PBEsol run on LaYIr4 (F-43m) finished: ΔEf = -0.71 eV/atom
r²SCAN+rVV10 run on CSi3 (P3m1) finished: density of states N(E) averaged over approximately EF ± 0.4 eV = 0.157 states/eV per atom
r2SCAN run on BaN6 (Fddd), on the lattice of CaN6 (remark: without LO-TO splitting) finished: top zone-centre optical mode = 2268 cm^-1
r2SCAN run on Al3InN2PAs (P1) finished: average nearest-neighbor distance around Al (CN = 2) = 1.928 Å
LDA (VWN) run on ZrHf2Mo (P4/mmm), cell parameters taken from ZrTi2Mo finished: theoretical band gap Eg = 0.00 eV
PBEsol run on ordered RbCl0.5Br0.5 (P4/mmm) finished: mean atomic volume = 37.7 Å³ per atom
r2SCAN run on Lu2RhNi3 (R-3m) finished: density of states N(E) averaged over approximately EF ± 0.2 eV = 0.873 states/eV per atom
PET-MAD-S 1.6 (machine-learned potential) run on ordered SrSe0.5Te0.5 (R-3m) finished: mean atomic volume = 34.0 Å³ per atom
vdW-DF-cx run on CuGaC4N4 (P-43m) finished: theoretical lowest direct bandgap = 3.446 eV
PBEsol run on SrLaIr2P2 (P-3m1) (remark: without LO-TO splitting) finished: top zone-centre optical mode = 342 cm^-1
r2SCAN run on Zn2PbO4 (Cmmm) finished: theoretical lowest direct bandgap = 0.422 eV
r2SCAN run on AgAlSiSe4 (I-4), uniaxial strain ε = +2% along [001] finished: cell length a = 5.774 Å, unit cell dimension c = 10.43 Å, calculated density = 4.573 g/cc, mean nearest-neighbor separation = 2.362 Å, smallest first-neighbour distance of silicon = 2.293 Å, d_max from Si to its first coordination shell = 2.293 Å
r²SCAN-L run on Pt3S8 (R-3) finished: theoretical band gap Eg = 0.00 eV
HSE06 run on Au2GeSe3 (Cc) finished: theoretical lowest direct bandgap = 1.697 eV
r2SCAN run on MgCd2Hg2Te5 (R3m), +2% equibiaxial strain in (0001) finished: theoretical lowest direct bandgap = 0.318 eV
HSE06+D3 run on OsO4 (I-42m), under 2 GPa finished: theoretical band gap Eg = 4.38 eV
r2SCAN run on Cu2MgI4 (I-42m) finished: ΔEf = -0.74 eV/atom
r²SCAN+SOC run on CdZnSi2Sb2P2 (C2) finished: ΔEf = -0.10 eV/atom
r²SCAN+D3(BJ) run on PNO2F6 (C2/m), at 1 GPa finished: min. optical phonon freq. at Γ (imag. as negative) = 53.04 cm^-1
vdW-DF2 run on TaNb7AlGaGe2 (P1) finished: mean atomic volume = 18.2 Å³ per atom
PBEsol run on Mg2Zn4S2Te3Se (C2) finished: directionally averaged hole effective mass (harmonic mean) = 0.292 m_0, arithmetic mean of the Voigt and Reuss shear moduli = 21.74 GPa, Young's modulus (Voigt–Reuss–Hill average) = 57.50 GPa, maximum phonon frequency at Γ (simulation cell) = 330.3 cm^-1, E_mix (ref. MgZn2SSe2 and MgZn2STe2, both Imm2) = -0.949 meV/atom, Hill-averaged Poisson ratio = 0.322
r2SCAN run on Fr2Tl2I3Br (Pm) (remark: doubtful) finished: directionally averaged hole effective mass (harmonic mean) = 1.207 m_0
BLYP run on TaNi2Al (Fm-3m) finished: ΔEf = -0.46 eV/atom
HISS run on V2Al (Cmcm) finished: mean atomic volume = 13.5 Å³ per atom
HSE06 run on YNi4Sn (Cmmm) (remark: without LO-TO splitting) finished: top zone-centre optical mode = 310 cm^-1
r2SCAN run on coloradoite (HgTe) finished: mean atomic volume = 35.6 Å³ per atom [experiment: volume = 34.01 Å³/atom (diffraction)]
TASK run on Gd3RbTl2S6 (C2/m) finished: maximum site-projected spin moment = 6.765 Bohr magnetons
SevenNet-l3i5 (machine-learned potential) run on La6Zn4AlIn (I4/mmm) finished: mean atomic volume = 27.5 Å³ per atom
PBEsol run on WAs2 (C2/m), uniaxial strain ε = +2% along [010] finished: density of states N(E) averaged over approximately EF ± 0.2 eV = 0.397 states/eV per atom, strain energy Es = 4.155 meV/atom, applied uniaxial stress (σ > 0 for tension) = 3.774 GPa
PBEsol run on Ti2TaZn (P4/mmm) finished: cell length a = 3.228 Å, unit cell dimension c = 6.156 Å, calculated density = 8.855 g/cc, mean nearest-neighbor separation = 2.752 Å
PBEsol run on Cs2MgZnSTe2 (Cm) finished: low-frequency dielectric constant = 9.5
r2SCAN run on MoPt2-type CrNi2 (Immm) finished: ΔEf = 0.11 eV/atom